We ran r2SCAN meta-GGA on ScPtGe (P-62m) and found that its absorption cross section per particle volume (C_abs/V) for a small sphere immersed in water, 400 to 700 nm is 10 μm²/μm³ and its absorption cross section per particle volume (C_abs/V) for a small sphere immersed in water, 700 to 1350 nm is 3.3 μm²/μm³.
We ran r2SCAN meta-GGA on CuK2Cs4Si2O8 (P42/mnm) and found that its elastic constant C11 is 55.8 GPa, its elastic constant C12 is 40.0 GPa, its elastic constant C13 is 25.3 GPa, its elastic constant C33 is 77.8 GPa, its elastic constant C44 is 13.3 GPa and its elastic constant C66 is 33.8 GPa.
We ran r2SCAN+U on the barium iron scandium oxide Ba3Fe2ScO9 (P-3m1) and found that its density of electronic states at ε_F is 0.25 per eV per atom.
When SnNbO4 (Cm) is calculated with r2SCAN meta-GGA, the elastic constant C46 is -4.6 GPa.
We ran r2SCAN meta-GGA on intermetallic Pd4Pt3 (C2/m) and found that its absorption cross section per particle volume (C_abs/V) for a small sphere immersed in water, 400 to 700 nm is 13 μm²/μm³ and its absorption cross section per particle volume (C_abs/V) for a small sphere immersed in water, 700 to 1350 nm is 2.3 μm²/μm³.
When intermetallic Pt2AuGa2 (P4/mbm) is calculated with r2SCAN meta-GGA, the D(E_F) with spin-orbit interaction is 0.21 per eV per atom.
We ran r2SCAN+U on Ni2ZnTeO6 (Pnnm) and found that its maximum spin moment within an atomic sphere is 1.69 μB and its relative energy of the lowest-lying non-altermagnetic spin structure (lowest altermagnet taken as zero) is -7.0 meV per magnetic atom.
We ran r2SCAN+SOC on the magnesium cadmium chloride Mg2CdCl6 (C2/m) and found that its valence-band spin splitting Δ_v is 0.00 meV, its VB spin-splitting coefficient α is 0.00 eV Å, its conduction-band spin splitting is 0.00 meV and its CB spin-splitting coefficient α is 0.00 eV Å.
When the strontium platinum silicide Sr4Pt3Si (Pmm2) is calculated with r2SCAN meta-GGA, the interband ε_2 averaged over 800–2500 nm is 17.
We ran r2SCAN meta-GGA on La2MnCuAs2O2 (P-4m2) and found that its density of electronic states at ε_F is 0.23 per eV per atom.
We ran HSE06 hybrid DFT on FeIn2O4 (I41/amd) and found that its computed energy gap is 0.94 eV.
We ran r2SCAN+rVV10 on C3H4N6O (P21/c) and found that its V/N is 9.5 Å^3/atom. Measurements on it find a volume of 10.09 Å³/atom (200 K, diffraction).